Calculated properties

Crystal  Symmetry  Case  measured  Theory  Remark  Result
tetragonal AgInCr2O8  I-4  -  -  PBEsol+U  doubtful  orientationally averaged effective hole mass (harmonic average) 2.272 m_e
hexagonal MoFeSn  P63/mmc  (0001) biaxial strain, ε = -3%  -  SCAN  -  mean density of states in a window of roughly ±0.2 eV centred on EF 0.492 states/eV per atom; maximum local spin moment 2.537 Bohr magnetons
Hf2Ti2MoN5  R3m  -  -  DFT-PBE  -  formation energy -1.40 eV/atom
monoclinic Pt3PdGeSi3  Pm  -  -  PET-OMat-S (machine-learned potential)  without LO-TO splitting  highest optical phonon frequency at Γ 380 cm⁻¹
orthorhombic ordered In0.5Ga0.5Te  I222  (001) biaxial strain, ε = +0.8%  -  DFT-PBE  -  E(ε) − E(0) 0.522 meV per atom; average in-plane stress (σxx + σyy)/2 (tensile > 0) 0.354 GPa
BiSb3S6  -  two-dimensional (2D) nanosheet, isotropic in-plane strain of -0.8%  -  MACE-MPA-0 (machine-learned potential)  doubtful: it relaxed to a cell whose proportions differ from the given one's by over 8%  E(ε) − E(0) 0.393 meV per atom; mean in-plane stress (σxx + σyy)/2 (negative in compression) -0.268 N/m
cubic WO3  Pm-3m  -3% axial strain along [110] at fixed cross-section  -  PET-OMAD-S (machine-learned potential)  -  min. optical phonon freq. at Γ (imag. as negative) -227.9 cm⁻¹
tetragonal CaMgNCl  I-4m2  -  -  WC  -  formation energy -1.41 eV/atom
In3As2Sb  I-4m2  -  -  PET-OMAD-S (machine-learned potential)  -  formation energy -0.14 eV/atom
ordered Hf0.5Zr0.5Se5  -  two-dimensional (2D) nanosheet  -  DFT-PBEsol  doubtful  WF 5.00 eV
CsLiPb2Cl6  P4/mmm  at 3 GPa  -  DFT-PBE  -  volume per atom 32.7 Å³ per atom
rhombohedral CaSnO3  R-3  pressure: 3 GPa  CaSnO3 (R-3) at ambient pressure: band gap = 4.4 eV (powder, optical absorption)  PBE+D3(BJ)  -  theoretical E_gap 2.93 eV
ordered ReS1.5Se0.5  -  two-dimensional (2D) nanosheet  -  DFT-PBE  doubtful  WF 4.17 eV
orthorhombic TaW3Se8  Pmm2  (010) biaxial strain, ε = -1.5%  -  PBE+D3(BJ)  -  maximum first-shell bond length around selenium 2.568 Å; (010) out-of-plane strain 0.563 %
trigonal Cd3S2Te  P3m1  (0001) biaxial strain, ε = -3%  -  DFT (LDA)  -  (0001) out-of-plane strain 2.727 %
rhombohedral Al6N5As  R32  pressure: 4.5 GPa  -  DFT (LDA)  -  theoretical smallest valence-to-conduction band gap at the same k-point 0.602 eV
trigonal VSi5C6  P3m1  spins antiparallel between neighbouring (0001) planes  -  DFT-PBEsol  -  volume per atom 10.6 Å³ per atom
orthorhombic NbTiGe2Si2  F222  -  -  DFT-PBE  -  bulk elastic modulus 141 GPa
tetragonal MgSn3O4  P4mm  -  -  PBE+D3(BJ)  -  min. optical phonon freq. at Γ (imag. as negative) 36.28 cm⁻¹
cubic Ni2Y  Fd-3m  -  -  PET-OMat-S (machine-learned potential)  -  bulk elastic modulus 117 GPa
RuCoPdSi6  P3m1  -  -  PET-OMat-S (machine-learned potential)  -  G_VRH 40.64 GPa; Hill-averaged Young's modulus 111.6 GPa; elastic constant C11 195.6 GPa; elastic constant C12 121.3 GPa; elastic constant C13 121.2 GPa; elastic constant C33 200.8 GPa
MAX-phase V2GaN  -  -  -  DFT-PBE  -  mean density of states in a window of roughly ±0.2 eV centred on EF 0.779 states/eV per atom
W3MoTe8  Pm  at 8 GPa  -  rSCAN  -  theoretical E_gap 0.00 eV
Sr3Ga3Si2TaO14  P321  -  -  DFT-HSE06  -  theoretical E_gap 5.84 eV
trigonal Ge2Al2S5  P-3m1  -  -  rVV10  -  density ρ 3.365 g cm⁻³; average nearest-neighbour interatomic distance 2.545 Å; unit-cell parameter a 3.664 Å; c 15.26 Å; mean radius of the first coordination shell around the sulfur site 2.613 Å
rhombohedral Al2O3  R3m  (0001) biaxial strain, ε = -3%  -  rigid-ion Morse (force field)  -  E(ε) − E(0) 29.62 meV per atom; average in-plane stress (σxx + σyy)/2 (tensile > 0) -18.93 GPa
orthorhombic HfNbTi2O8  Pmmm  pressure: 16 GPa  -  rev-vdW-DF2  -  volume per atom 10.7 Å³ per atom
trigonal ordered Na0.5Li0.5S  P3m1  -  -  TASK  -  average electron effective mass 0.68 m_e
orthorhombic WMoRu5Ir  Amm2  shear strain of +2.4% between the [100] and [001] directions  -  DFT-r2SCAN  -  average nearest-neighbour interatomic distance 2.655 Å; shortest bond length from W to its first coordination sphere 2.666 Å; maximum first-shell bond length around tungsten 2.764 Å
orthorhombic NbTiMoN3  Amm2  +1.6% biaxial (001) strain at constant perpendicular cell length  -  DFT-r2SCAN  -  average nearest-neighbour interatomic distance 2.187 Å; shortest bond length from Nb to its first coordination sphere 2.195 Å; maximum first-shell bond length around niobium 2.226 Å
rhombohedral KO3Br  R3m  shear strain of +4.5% between the [0001] and [11-20] directions  -  DFT-r2SCAN  -  orientationally averaged effective hole mass (harmonic average) 1.436 m_e; E(ε) − E(0) 2.087 meV per atom; shear component of the stress tensor 0.841 GPa
orthorhombic ordered Mg0.75Zn0.25Te  Cmmm  +1.5% strain applied along the [001] axis  -  DFT-PBEsol  -  E(ε) − E(0) 1.245 meV per atom; uniaxial stress (+ tensile, − compressive) 1.068 GPa